{"compound": "WCuAl", "space_group": "Imma", "method": "EAM (force field)", "volume [Å³/atom]": 14.6}
{"compound": "Os₃As₂", "space_group": "P-3m1", "method": "r2SCAN+SOC", "volume [Å³/atom]": 15.5}
{"compound": "YSc₃In₂N₆", "space_group": "P3m1", "system": "+4.5% isotropic strain within the (10-10) plane", "method": "r2SCAN-L", "volume [Å³/atom]": 13.2}
{"compound": "AlGe2Sb", "space_group": "I-42d", "system": "-0.8% biaxial strain in the (001) plane", "method": "HISS", "volume [Å³/atom]": 25.8}
{"compound": "ZrNi₂Cd₃", "space_group": "P6/mmm", "method": "r2SCAN", "volume [Å³/atom]": 17.7}
{"compound": "LaZnGa", "space_group": "P4/nmm", "method": "HSE06", "volume [Å³/atom]": 24.1}
{"compound": "PtS₂Cl₆", "space_group": "P-1", "system": "6 GPa", "method": "HSE06+D3(BJ)", "volume [Å³/atom]": 20.1}
{"compound": "NbRh2Al3", "space_group": "P4/mmm", "system": "-2% biaxial strain in the (001) plane", "method": "PBEsol", "volume [Å³/atom]": 14.0}
{"compound": "Ti₈ZnCd", "space_group": "Cmmm", "method": "PET-MAD-S 1.6 (machine-learned potential)", "volume [Å³/atom]": 17.4}
{"compound": "HfMoGe", "space_group": "Pnma", "system": "uniaxial strain ∥ [010]: +0.5%", "method": "PBEsol", "volume [Å³/atom]": 16.8}
{"compound": "La₃YO", "space_group": "Pm-3m", "system": "0.5 GPa", "method": "optB88-vdW", "volume [Å³/atom]": 28.1}
{"compound": "WPtAu", "space_group": "P4/nmm", "method": "HSE06", "volume [Å³/atom]": 16.1}
{"compound": "GeSi₄C₄Sn", "space_group": "I-4", "system": "uniaxial strain ∥ [001]: +1.5%", "method": "vdW-DF2", "volume [Å³/atom]": 14.2}
{"compound": "Sc₂ZnGeO₆", "space_group": "R3", "method": "HSE06", "volume [Å³/atom]": 10.8}
{"compound": "LiGaS₂ (lithium gallium disulfide)", "space_group": "I-42d", "method": "r2SCAN+SOC", "volume [Å³/atom]": 20.0, "measured": "LiGaS2 (Pna21): volume 19.90 Å³/atom (diffraction)"}
{"compound": "BaLaAgS₃", "space_group": "Cmcm", "system": "uniaxial strain ∥ [001]: +3%", "method": "r2SCAN", "volume [Å³/atom]": 26.8}
{"compound": "CdHg₂ZnTe₄", "space_group": "Pm", "method": "PET-OMAD-S+D3(BJ) (machine-learned potential)", "volume [Å³/atom]": 31.5}
{"compound": "AlSCl", "space_group": "P3m1", "system": "uniaxial strain ∥ [1-100]: +0.5%", "method": "r2SCAN+D3(BJ)", "volume [Å³/atom]": 23.3}
{"compound": "MgCdSSe", "space_group": "P3m1", "system": "+3% isotropic strain within the (0001) plane", "method": "PBEsol", "volume [Å³/atom]": 26.1}
{"compound": "MgZrIrCu", "space_group": "F-43m", "method": "PBEsol", "volume [Å³/atom]": 16.0}
{"compound": "rock-salt baria", "space_group": "Fm-3m", "method": "r2SCAN", "volume [Å³/atom]": 21.3}
{"compound": "GaAlNAs", "space_group": "P3m1", "system": "6 GPa", "method": "PBEsol", "volume [Å³/atom]": 15.6}
{"compound": "Pt₃Se₄Te₂", "space_group": "P3m1", "system": "uniaxial strain ∥ [11-20]: +0.8%", "method": "HSE06+D3(BJ)", "volume [Å³/atom]": 20.3}
{"compound": "BaMg₂AgAl", "space_group": "I4mm", "method": "r2SCAN", "volume [Å³/atom]": 27.1}
{"compound": "Sc₃Tl₂InS₆", "space_group": "C2/m", "method": "PET-MAD-S 1.6 (machine-learned potential)", "volume [Å³/atom]": 23.3}
{"compound": "TlCdFI2", "space_group": "P21/m", "method": "vdW-DF3-opt1", "volume [Å³/atom]": 30.6}
{"compound": "NaCuS", "space_group": "P-6m2", "method": "LDA", "volume [Å³/atom]": 17.0}
{"compound": "Na₂SrSnBr₆", "space_group": "R3", "method": "PBEsol", "volume [Å³/atom]": 32.5}
{"compound": "zinc metasilicate ilmenite", "system": "2.5 GPa", "method": "r2SCAN+D3(BJ)", "volume [Å³/atom]": 8.8, "measured": "ZnSiO3 (C2/c) at ambient pressure: volume 11.05 Å³/atom (diffraction)"}
{"compound": "BaCaMg", "space_group": "I4mm", "method": "rMS-RPBEl", "volume [Å³/atom]": 44.0}
{"compound": "AlBN₂", "space_group": "Cm", "system": "-0.5% isotropic strain within the (100) plane", "method": "r2SCAN+rVV10", "volume [Å³/atom]": 8.9}
{"compound": "Rh2Ga2Ge", "space_group": "P-3m1", "method": "LDA", "volume [Å³/atom]": 15.1}